Simulation summary

We ran LDA on InSn$_3$ in Pm-3m and found that its density of states N(E) averaged over approximately E$_F$ ± 0.2 eV is 0.544 states/eV per atom and its mean Fermi velocity ⟨v$_F$⟩ is 9.246 10⁵ m/s.
When NbTi$_2$CN$_2$ in P-3m1 is calculated with r²SCAN (remark: doubtful: the k-mesh, or the interpolation on it, may be too coarse), the density of states N(E) averaged over approximately E$_F$ ± 0.2 eV is 0.345 states/eV per atom.
When Mo$_2$SrBaO$_6$ in Fm-3m is calculated with PBE, the density of states N(E) averaged over approximately E$_F$ ± 0.2 eV is 0.350 states/eV per atom.
We ran PBE on NbTiBa$_2$O$_6$ in P4/mmm (remark: doubtful: the k-mesh, or the interpolation on it, may be too coarse) and found that its density of states N(E) averaged over approximately E$_F$ ± 0.2 eV is 0.200 states/eV per atom.
We ran PBE on ScSrB$_4$C$_4$ in P4/m (-3% uniaxial strain along [110]) and found that its density of states N(E) averaged over approximately E$_F$ ± 0.2 eV is 0.108 states/eV per atom.
We ran r²SCAN on bcc cobalt and found that its density of states N(E) averaged over approximately E$_F$ ± 0.2 eV is 0.952 states/eV per atom, its mean Fermi velocity ⟨v$_F$⟩ is 4.951 10⁵ m/s, its spin polarisation of the electronic states near the Fermi level is -71.81 % and its highest spin magnetic moment among all atomic sites is 2.027 μ_B. Measurements on Co (Im-3m) find an ordered moment of 1.7 μB (film, for Co).
We ran PBE+SOC on SnMgLi$_2$ in Fm-3m and found that its density of states N(E) averaged over approximately E$_F$ ± 0.2 eV is 0.234 states/eV per atom and its mean Fermi velocity ⟨v$_F$⟩ is 7.733 10⁵ m/s.
We ran PBE on TiCrP in P-62m and found that its density of states N(E) averaged over approximately E$_F$ ± 0.2 eV is 0.526 states/eV per atom.
We ran rSCAN on ZrHfNi$_4$Si$_4$ in Cmmm (-1% uniaxial strain along [010]) and found that its density of states N(E) averaged over approximately E$_F$ ± 0.2 eV is 0.476 states/eV per atom.
We ran r²SCAN on Au$_4$N$_3$H$_3$ in C2 (on the lattice of Au4N3F3) and found that its density of states N(E) averaged over approximately E$_F$ ± 0.2 eV is 0.432 states/eV per atom.
We ran optB86b-vdW on Cu2MnSnS4 in I-42m (on the lattice of Cu2MnSnSe4) (remark: doubtful) and found that its density of states N(E) averaged over approximately E$_F$ ± 0.2 eV is 0.117 states/eV per atom and its spin polarisation of the electronic states near the Fermi level is 20.92 %.
When a sheet of TiReS4 is calculated with rSCAN, the density of states N(E) averaged over approximately E$_F$ ± 0.2 eV is 0.269 states/eV per atom.
We ran r²SCAN on Fe$_2$BaP$_2$Br$_2$ in C2/m (remark: doubtful) and found that its density of states N(E) averaged over approximately E$_F$ ± 0.2 eV is 0.660 states/eV per atom and its spin polarisation of the electronic states near the Fermi level is -33.94 %.
We ran PBE on face-centered cubic potassium and found that its density of states N(E) averaged over approximately E$_F$ ± 0.2 eV is 0.654 states/eV per atom, its mean Fermi velocity ⟨v$_F$⟩ is 8.961 10⁵ m/s, its single-crystal elastic constant C11 is 4.42 GPa, its single-crystal elastic constant C12 is 8.05 GPa and its single-crystal elastic constant C44 is 5.03 GPa.
When ZrNbO$_4$ in P-4m2 (+2.4% biaxial strain in the (001) plane, other dimensions held) is calculated with r²SCAN (remark: doubtful: the average over energy may be far from the value at the Fermi level itself, and can even change the other way), the density of states N(E) averaged over approximately E$_F$ ± 0.2 eV is 0.640 states/eV per atom.
When GeSi$_3$C$_3$Sn in P3m1 (at 6 GPa) is calculated with PBEsol, the density of states N(E) averaged over approximately E$_F$ ± 0.2 eV is 0.178 states/eV per atom.
We ran revTPSS on Al$_5$CuNi$_3$Co in P4mm and found that its density of states N(E) averaged over approximately E$_F$ ± 0.2 eV is 0.382 states/eV per atom, its spin polarisation of the electronic states near the Fermi level is 4.59 % and its highest spin magnetic moment among all atomic sites is 0.536 μ_B.
When Ni3Pd in Fm-3m (at 2.5 GPa) is calculated with PBE, the density of states N(E) averaged over approximately E$_F$ ± 0.2 eV is 1.538 states/eV per atom, the mean Fermi velocity ⟨v$_F$⟩ is 2.449 10⁵ m/s, the spin polarisation of the electronic states near the Fermi level is -64.60 % and the highest spin magnetic moment among all atomic sites is 0.650 μ_B.
When B2 CoAl in Pm-3m (at 3 GPa) is calculated with PBE, the density of states N(E) averaged over approximately E$_F$ ± 0.2 eV is 0.419 states/eV per atom and the mean Fermi velocity ⟨v$_F$⟩ is 2.861 10⁵ m/s.
We ran PBE on Mo$_5$Ta in P2/m and found that its density of states N(E) averaged over approximately E$_F$ ± 0.2 eV is 0.498 states/eV per atom.
When CrZrN$_2$ in P4/mmm is calculated with PBE, the density of states N(E) averaged over approximately E$_F$ ± 0.2 eV is 0.347 states/eV per atom, the mean Fermi velocity ⟨v$_F$⟩ is 5.862 10⁵ m/s, the spin polarisation of the electronic states near the Fermi level is 15.19 % and the highest spin magnetic moment among all atomic sites is 2.598 μ_B.
We ran PBE on PdNi$_3$Ge$_4$ in Pm and found that its density of states N(E) averaged over approximately E$_F$ ± 0.2 eV is 0.355 states/eV per atom.
When cubic perovskite AgTaO$_3$ is calculated with PBEsol, the density of states N(E) averaged over approximately E$_F$ ± 0.2 eV is 1.305 states/eV per atom.
We ran LDA on L11 CuNi in R-3m and found that its density of states N(E) averaged over approximately E$_F$ ± 0.2 eV is 0.803 states/eV per atom and its mean Fermi velocity ⟨v$_F$⟩ is 3.681 10⁵ m/s.